First-principles data

beta-HfB2O5 by DFT-LDA -> formation energy -3.19 eV per atom
Cr5Si3 (space group I4/mcm) by DFT (PBE) -> lattice constant a 9.072 Å, lattice constant c 4.581 Å [lab value: a = 9.17, c = 4.636 Å (tetragonal, X-ray diffraction)]
V5Ge3 (space group I4/mcm) by DFT (PBE) -> formation energy -0.37 eV per atom [lab value: formation enthalpy = -331.8 kJ/mol (tetragonal, 298 K)]
EuPd2Si2 (space group I4/mmm) by DFT-LDA (remark: without LO-TO splitting) -> highest zone-center phonon frequency 385 cm⁻¹ [lab value: highest zone-centre phonon = 339 cm⁻¹ (tetragonal ThCr2Si2-type, single crystal, 300 K, Raman scattering)]
rock salt rubidium chloride (space group Fm-3m) by r2SCAN+D4 -> volume 35.8 Å³ per atom [lab value: volume = 35.63 Å³/atom (diffraction)]
rock-salt ThN (space group Fm-3m) by DFT (PBEsol) -> formation energy -1.69 eV per atom [lab value: formation enthalpy = -379 kJ/mol (298.15 K, derived from the decomposition pressure of Th3N4)]
c-boron nitride by r2SCANh -> bulk modulus 401 GPa [lab value: bulk modulus = 358 GPa (zincblende)]
1T-zirconium disulfide by RPBE (remark: it relaxed far from the starting structure) -> volume 30.7 Å³ per atom
ferroelectric lithium niobate by B3LYP -> theoretical least direct gap 5.39 eV [lab value: smallest direct gap = 4.3 eV (single crystal, 298 K, direct transition)]
spinel zinc cobaltite by r2SCAN+rVV10 (remark: without LO-TO splitting) -> highest zone-center phonon frequency 732 cm⁻¹ [lab value: ZnCo2O4 (spinel, Fd-3m): highest zone-centre phonon = 686.31 cm⁻¹ (A1g, highest Raman mode, cation-disordered electrodeposited film, Raman spectroscopy)]
K2Hg(CN)4 (space group Fd-3m) by revTPSS -> lattice constant a 13.023 Å [lab value: a = 12.79 Å (H1_1 (spinel type), diffraction)]
Mn3Sn (space group P6_3/mmc) by r2SCAN+rVV10 -> bulk modulus 74 GPa [lab value: bulk modulus = 64.5 GPa (hexagonal kagome, antiferromagnetic, single crystal, 300 K, resonant ultrasound spectroscopy)]
portlandite (calcium hydroxide) by RPBE -> formation energy -1.77 eV per atom [lab value: formation enthalpy = -235.8 kcal/mol, or -2.045 eV/atom (portlandite, 298 K)]
EuCd2P2 (space group P-3m1) by r2SCAN+rVV10 -> spin moment of Eu 6.82 μB
rock salt lithium chloride by HSEsol -> formation energy -1.98 eV per atom [lab value: formation enthalpy = -96 kcal/mol (NaCl structure, 298 K)]
hcp Ru (space group P63/mmc) by r2SCAN meta-GGA -> volume 13.5 Å³ per atom [lab value: volume = 13.55 Å³/atom (diffraction)]
SiI4 (space group Pa-3) by HSE06 hybrid DFT -> theoretical band gap 4.01 eV
BeAlSiO4(OH) (space group P21/c) by vdW-DF2 -> bulk modulus 141 GPa [lab value: bulk modulus = 159 GPa (euclase, single crystal, isothermal, pressure derivative assumed 4, static compression)]
YAB (YAB) (space group R32) by vdW-DF2 -> lattice constant a 9.428 Å, lattice constant c 7.408 Å [lab value: a = 9.295 Å]
fluorite europium(II) fluoride by PBE0 -> formation energy -3.99 eV per atom [lab value: formation enthalpy = -1188 kJ/mol]
tetragonal scheelite bismuth vanadate by r2SCAN+rVV10 -> volume 12.6 Å³ per atom [lab value: BiVO4 (Pbcn): volume = 13.51 Å³/atom (diffraction)]
Pb4(BO3)2(SO4) (space group P21/c) by SCAN -> formation energy -1.77 eV per atom
UAl3 (space group Pm-3m) by AM05 -> lattice constant a 4.208 Å [lab value: a = 4.278 Å (L12, X-ray diffraction)]
chalcopyrite CdGeAs2 (space group I-42d) by r2SCAN+D3 -> volume 24.9 Å³ per atom